DFT results

vdW-DF2 predicts that Al4CO4 (space group Cmc21) has a cell volume per atom of 13 Å3/atom. Experiment gives Al4CO4 (Cmc21) a volume of 12.46 Å³/atom (diffraction).
r²SCAN+D3(BJ)-ATM predicts that delafossite CuGaO2 has a cell volume per atom of 11 Å3/atom. As measured, CuGaO2 (R-3m) has a volume of 11.32 Å³/atom (diffraction).